Calculated properties

At the DFT (PBE) level, Cu (Fm-3m) (+2.25% biaxial strain in the (001) plane) shows an in-plane ρλ product of 6.792 10⁻¹⁶ Ω m², a ρ<sub>0</sub> × λ (∥ c) of 6.965 10⁻¹⁶ Ω m², a strain energy E<sub>s</sub> of 2.662 meV per atom and an average in-plane normal stress (+ tensile, − compressive) of 1.606 GPa.

According to DFT (PBEsol), cubic ZnIn2S4 (Fd-3m) (on the lattice of CdIn2S4) has an avg. NN distance r<sub>NN</sub> of 2.508 Å and a Zn-site bond length averaged over the 4 nearest neighbours of 2.447 Å.

At the PBE+D3 level, zinc blende indium monophosphide (F-43m) (-2.25% axial strain in the [001] direction) shows a calculated lowest direct bandgap of 0.577 eV. As measured, InP (F-43m) has a band gap of 1.3 eV (p-type).

According to DFT (PBEsol), L21 Cu<sub>2</sub>InLu has a calculated density of 10.30 g/cm^3, an avg. NN distance r<sub>NN</sub> of 2.795 Å, an a of 6.454 Å and a Lu-site bond length averaged over the 8 nearest neighbours of 2.795 Å. Experiment gives it a = 6.509 Å (diffraction).

According to DFT (r2SCAN), NaCl-type strontium monosulfide (-1.5% equibiaxial strain in (001)) has a hole conductivity effective mass (directional harmonic mean) of 0.548 m_0, a strain energy E<sub>s</sub> of 5.776 meV per atom and an average in-plane normal stress (+ tensile, − compressive) of -2.205 GPa.

According to DFT (r2SCAN), TiNbCN (R3m) has an in-plane ρλ product of 7.182 10⁻¹⁶ Ω m² and a ρ<sub>0</sub> × λ (∥ c) of 13.64 10⁻¹⁶ Ω m².

At the DFT (LDA) level, zinc blende ZnS (at a pressure of 10 GPa) shows a bulk modulus B<sub>0</sub> of 130 GPa. Experimentally, ZnS (sphalerite, F-43m) at ambient pressure has a bulk modulus of 77.1 GPa (298 K, adiabatic, from single-crystal constants).

According to DFT (PBEsol), zinc blende cadmium monosulfide has a bulk modulus B<sub>0</sub> of 60 GPa. In experiments on CdS (hexagonal, P63mc), the bulk modulus is 61.4 GPa (single crystal, 293 K, Reuss value from single-crystal elastic constants).